Simulation summary

crystal, space group, system, method, heat of formation [eV atom⁻¹], experiment
rock-salt LaSe, -, -, r²SCAN, -2.24, "formation enthalpy = -398.5 kJ/mol (298.15 K, derived from measured atomisation enthalpy, Knudsen effusion mass spectrometry)"
YMgVO4F2, P-1, no spin, r²SCAN, -3.37, -
Mo2Fe3Si, P63/mmc, -, r²SCAN, -0.18, -
NiFeHfO5, P21/c, -, r2SCAN+U, -2.20, -
Ti4MoNi3, Cmmm, -, r²SCAN, -0.31, -
CsMoO3F, P-421m, -, GGA-PBEsol, -2.30, -
BaHfSnTe5, P21/m, -, r²SCAN, -0.88, -
GaNb3N6, Ia-3, -, r²SCAN, -0.86, -
LiFeAlH6, P312, -, r²SCAN, -0.19, -
MnS2, R-3m, -, r2SCAN+rVV10, -0.80, "MnS2 (Pa-3): formation enthalpy = -210 kJ/mol (298 K, thermochemical tables)"
Bi2CdSe4, R-3m, -, r2SCAN+rVV10, -0.52, -
HfTe2, P63mc, -, r2SCAN+rVV10, -0.97, -
Ba3YN3, C2/m, -, r²SCAN, -0.90, -
Ba2Sm2MnFe2ScO11, P21, -, r²SCAN, -2.87, -
Ca2Cu5N3, Amm2, -, r²SCAN, -0.34, -
Co4Rh3Pt, Fmm2, -, r²SCAN, -0.02, -
CoPd2Pt, P-6m2, -, r²SCAN, 0.00, -
AuF4, Fdd2, -, r2SCAN+rVV10, -1.01, -
Y3MoN5, P63mc, -, r²SCAN, -1.48, -
RbFeO2, Pna21, -, r²SCAN, -1.78, -
Y3InN4, P63/mmc, -, r²SCAN, -1.28, -
BaNiAlSi2, P4/nmm, -, r²SCAN, -0.40, -
filled skutterudite SrFe4Sb12, -, -, r²SCAN, -0.10, -
olivine MnFeSiO4, -, -, r²SCAN, -2.20, -
ErVGe, P4/nmm, -, r²SCAN, -0.67, -
LiAt, P63/mmc, -, r2SCAN+rVV10, -1.15, -
SbAsSe4, C2, -, r2SCAN+rVV10, -0.17, -
SnMoN2, Pca21, -, r2SCAN+rVV10, -0.34, -
Mg3Sb2, I41/acd, -, r2SCANh, -0.55, Mg3Sb2 (P-3m1): formation enthalpy = -300.1 kJ/mol
WRh3As5, P21/m, -, r2SCAN+rVV10, -0.40, -
CoZn2Si, P21, -, r²SCAN, -0.19, -
CsNiO2, Cmce, -, r2SCAN+U, -1.19, -